{"formula": "IrCaSr2", "sg": "Pnma, orthorhombic", "case": "(010) facet, 14.5 Å film", "xc": "PBEsol", "density of states within about 0.2 eV of the Fermi energy [states/eV per atom]": 0.425}
{"formula": "SnAgLu", "sg": "P6_3mc, hexagonal", "case": "(11-20) facet, 9.2 Å film", "xc": "optB88-vdW", "remark": "doubtful: it includes the strain energy of another functional's geometry", "surface energy γ [J m⁻²]": 1.15}
{"formula": "Ti6Ta2Mo", "sg": "P-3", "case": "(11-20) surface, 7.8 Å film", "xc": "r2SCAN", "work function [eV]": 3.62}
{"formula": "Zr2SSe3", "sg": "Pmn2_1, orthorhombic", "xc": "rev-vdW-DF2", "hole effective mass (harmonic mean over directions) [m_0]": 0.266}
{"formula": "ε-indium monoselenide", "case": "yttrium dopant on an indium site (site 2 of 2), 1 in 16", "xc": "HSE06+D3", "calculated largest eigenvalue gap in the neighborhood of the Fermi level [eV]": 1.261, "calculated highest occupied to lowest unoccupied eigenvalue gap [eV]": 1.261, "lab value": "undoped InSe (P-6m2): band gap 1.31 eV (4 K, near-band-edge photoluminescence peak)"}
{"formula": "NiCoMn2", "sg": "I-4m2, tetragonal", "case": "(100) facet, 7.0 Å film", "xc": "r2SCAN", "remark": "doubtful", "surface energy γ [J m⁻²]": 1.76}
{"formula": "Pd3PtFe4", "sg": "Cmmm, orthorhombic", "case": "neutral missing platinum atom, 32-atom cell, from the pure elements", "xc": "PBEsol", "defect formation energy [eV]": 2.79}
{"formula": "Nb7Ti", "sg": "I4/mmm, tetragonal", "case": "(100) facet, 9.2 Å film", "xc": "r2SCAN", "surface energy γ [J m⁻²]": 2.16}